Simulation summary

When RuIr2Si6 (ruthenium iridium silicide) in P-3m1 is calculated with r²SCAN, the calculated band gap E_g is 0.0 eV.
We ran GFN1-xTB (tight binding) on Sn3Ge3Si4 in Imm2 (+3.6% biaxial strain in the (100) plane) and found that its E_strain is 22.11 meV/atom and its average in-plane normal stress (+ tensile, − compressive) is 3.524 GPa.
When CsInO2 (cesium indium oxide) in P63/mmc (at 4 GPa) is calculated with GW (G0W0@PBE), the calculated lowest direct band-gap energy E_dir is 3.587 eV.
We ran MACE-MPA-0 (machine-learned potential) on intermetallic TiMoCo2Al4 in Pmm2 and found that its formation energy per atom is -0.3 eV per atom.
We ran r²SCAN on wurtzite InSb (-1.5% uniaxial strain along [1-100]) and found that its E_strain is 1.514 meV/atom and its σ (uniaxial, tension positive) is -0.908 GPa.
When GaSe (gallium selenide) in Fm-3m is calculated with vdW-DF-C09, the density of electronic states g(E) within roughly 0.2 eV on either side of the Fermi level is 0.429 states/eV per atom, the average Fermi velocity is 9.409 10⁵ m/s and the total-energy difference E − E_P63mc is 125.6 meV/atom.
When ordered Ga0.2Al0.8Sb in Cm is calculated with LDA, the directionally averaged hole effective mass (harmonic mean) is 0.123 m0.
We ran GGA-PBEsol on BaCaHf2O6 (barium calcium hafnium oxide) in Amm2 (remark: doubtful) and found that its directionally averaged hole effective mass (harmonic mean) is 1.774 m0.
We ran GGA-PBE on HfVO4 (hafnium vanadium oxide) in Cmmm (-0.5% uniaxial strain along [001]) and found that its a-axis length is 6.590 angstrom, its b-axis length is 6.668 angstrom, its c is 3.105 angstrom, its D_calc is 7.143 g/cm³, its mean nearest-neighbour (NN) spacing is 1.970 angstrom and its minimum distance from Hf to its nearest neighbors is 2.067 angstrom.
We ran GGA-PBE on ordered CdSe0.5Te0.5 in R-3m and found that its D_calc is 6.838 g/cm³, its mean nearest-neighbour (NN) spacing is 2.937 angstrom, its a-axis length is 4.177 angstrom, its c is 20.80 angstrom and its average of the 6 shortest interatomic distances from the Cd site is 2.971 angstrom.
When a 2D slab of BiSbSe3 (+4.8% biaxial strain in its plane) is calculated with r²SCAN (remark: doubtful), the EA is 5.6 eV.
When Pb4SSeTe2 in C2/m is calculated with LDA (remark: doubtful), the conduction-band effective mass is 0.11 m0.
When TiReS4 in P-6m2 (at 6 GPa) is calculated with r²SCAN+rVV10, the density of electronic states g(E) within roughly 0.2 eV on either side of the Fermi level is 0.728 states/eV per atom.
When ψ-Au3In2 (-1% biaxial strain in the (0001) plane) is calculated with r²SCAN, the calculated band gap E_g is 0.0 eV.
Experimentally, unstrained Ga2O3 (β, C2/m) has a smallest direct gap of 4.9 eV (ARPES). We ran GGA-PBEsol on beta-Ga2O3 (+1.5% biaxial strain in the (010) plane) and found that its calculated lowest direct band-gap energy E_dir is 2.094 eV.
When Pb2FeSnO6 (lead iron tin oxide) in P4/mmm is calculated with GGA-PBEsol, the largest local spin magnetic moment μ_spin is 2.773 μB.
We ran GFN1-xTB (tight binding) on In3PAs2 in Imm2 and found that its minimum optical phonon frequency ω_min at the Γ point (imaginary modes negative) is 26.44 cm^-1.
Measurements on MgZn3O4 (alloy, P63mc) find a band gap of 3.83 eV (film, optical absorption). When MgZn3O4 in P-43m (-3% uniaxial strain along [001]) is calculated with GGA-PBE, the calculated band gap E_g is 1.2 eV.
When ZnCd2WN4 (zinc cadmium tungsten nitride) in Pc (-1.5% biaxial strain in the (001) plane) is calculated with PBE0@PBE, the calculated band gap E_g is 3.3 eV.
We ran Tersoff (force field) on Ge3Si in P3m1 and found that its atomic volume is 22 A^3/atom.
We ran GGA-PBE on Cr5B4C2 in Cmmm and found that its largest local spin magnetic moment μ_spin is 1.550 μB.
When Ag2GaAlS4 (silver gallium aluminum sulfide) in C2 is calculated with r²SCAN+rVV10, the atomic volume is 21 A^3/atom.
We ran r²SCAN on Zn2CdTe3 (zinc cadmium telluride) in Cmc21 and found that its atomic volume is 31 A^3/atom.
We ran GGA-PBEsol on YCuSe2 (yttrium copper selenide) in P21/c (+3% biaxial strain in the (100) plane) and found that its atomic volume is 21 A^3/atom.
When Pb4C3Ge in P-43m is calculated with PW91 (remark: doubtful: it includes the strain energy of another functional's geometry), the formation energy per atom is 1.3 eV per atom.
When Al3B2P2As3 in R3m is calculated with MACE-MPA-0 (machine-learned potential), the atomic volume is 19 A^3/atom.
When a 2D slab of Ge2Sc2S5 is calculated with HSE06, the EA is 4.8 eV.
When intermetallic TiVGa5 in Pmc21 (-1% biaxial strain in the (010) plane) is calculated with PW91, the calculated band gap E_g is 0.0 eV.
When Cu2AlGaO4 (copper aluminum gallium oxide) in P-3m1 is calculated with HSE06, the calculated lowest direct band-gap energy E_dir is 3.918 eV.
We ran r²SCAN+rVV10 on NbSn2S3Se3 in P3m1 (-3% biaxial strain in the (0001) plane) (remark: doubtful: it includes the strain energy of another functional's geometry) and found that its E_strain is 31.25 meV/atom.
When ordered AlP0.75Sb0.25 in Amm2 is calculated with MACE-MPA-0 (machine-learned potential), the atomic volume is 23 A^3/atom.
We ran GGA-PBEsol on Sb4Al2N3As3 in P3m1 and found that its D_calc is 5.409 g/cm³, its mean nearest-neighbour (NN) spacing is 2.338 angstrom, its a-axis length is 3.676 angstrom, its c is 21.18 angstrom and its avg. 1NN shell distance (Sb site) is 2.550 angstrom.